Simulation summary

Compound; Symmetry; Case; measured; Method; Remark; Result
SbNiO3; R3c; -; -; MACE-MPA-0 (machine-learned potential); not the ground state; average volume per atom 12.1 Å3/atom
TiFeCoNi; No. 25; -; -; vdW-DF-cx; -; "N(E) within ~0.2 eV of EF 0.925 states/eV per atom; average electron speed at the Fermi level 2.486 10⁵ m/s; electron spin polarization in an energy window around EF -54.83 %; highest spin magnetic moment among all atomic sites 2.513 μB"
NbMo2ReS8; -; freestanding sheet, +2% biaxial strain in its plane; -; GFN1-xTB (tight binding); -; "elastic strain energy 7.174 meV atom⁻¹; average in-plane stress (tensile positive) 1.837 N/m"
TiNbCo6; No. 123; -0.75% biaxial strain in the (001) plane; -; PET-OMat-S (machine-learned potential); -; average volume per atom 11.7 Å3/atom
PdCuNiSn; No. 25; -; -; DFT (PBEsol); -; "crystal density 10.27 g cm⁻³; average distance from each atom to its closest neighbor 2.656 Å; cell length a 4.364 Å; lattice constant b 5.431 Å; lattice parameter c 4.739 Å; mean distance d_avg of the 12 nearest atoms from the Pd site 2.711 Å"
Ti3Se4Te2; No. 164; -; -; PBE+D3(BJ); -; "crystal density 6.002 g cm⁻³; average distance from each atom to its closest neighbor 2.612 Å; cell length a 3.542 Å; lattice parameter c 18.19 Å; mean distance d_avg of the 3 nearest atoms from the Se site 2.553 Å"
β-Hg2MoO4; -; -; a = 5.113, b = 9.018, c = 10.86 Å (diffraction, on the paper's own axes); r²SCAN+D3(BJ); -; "cell length a 5.171 Å; lattice constant b 8.965 Å; lattice parameter c 10.84 Å; crystal density 7.563 g cm⁻³; average distance from each atom to its closest neighbor 1.891 Å; cell angle beta (conventional cell) 101.2 degrees"
B6P3AsSb2; No. 6; -; -; revPBE; -; average electron effective mass 0.30 m_0
ordered Hf0.25Zr0.5Ti0.25O2; No. 21; +3.6% biaxial strain in the (001) plane; -; SevenNet-0 (machine-learned potential); -; average volume per atom 14.3 Å3/atom
theta-TaN; -; -; "a = 2.936, c = 2.886 Å (WC type); TaN (phase not stated): density 14.4 g/cm³"; DFT (PBE); -; "cell length a 2.952 Å; lattice parameter c 2.900 Å; crystal density 14.79 g cm⁻³; average distance from each atom to its closest neighbor 2.238 Å; minimum first-shell distance around Ta 2.238 Å; longest Ta–neighbour distance in the first coordination sphere 2.238 Å"
SnPb5Si2; No. 156; at 1.5 GPa; -; DFT (PBE); -; "cell length a 4.585 Å; lattice parameter c 15.31 Å; crystal density 7.214 g cm⁻³; average distance from each atom to its closest neighbor 2.722 Å; minimum first-shell distance around Pb 2.764 Å; longest Pb–neighbour distance in the first coordination sphere 3.029 Å"
Cu2CdPbO4; P4mm; -; -; r²SCAN+rVV10; -; net magnetization 0.03 μB/atom
In2BSb3; No. 44; +1.2% uniaxial strain along [001]; -; DFT (r2SCAN); -; average volume per atom 28.8 Å3/atom
Ba3Mn2O8; R-3m; -; a = 5.711, c = 21.444 Å (295 K, diffraction), density 5.25 g/cm³; DFT (PBEsol); -; "cell length a 5.659 Å; lattice parameter c 21.25 Å; crystal density 5.495 g cm⁻³; average distance from each atom to its closest neighbor 1.906 Å"
ordered CsAl0.5Ga0.5S2; No. 5; +2.4% biaxial strain in the (001) plane; -; GW (G0W0@PBEsol); -; calculated band-gap energy 4.89 eV
corundum V2O3; No. 167; +3% shear strain between [0001] and [1-100]; -; DFT (LDA); doubtful; "N(E) within ~0.2 eV of EF 0.429 states/eV per atom; electron spin polarization in an energy window around EF 6.90 %"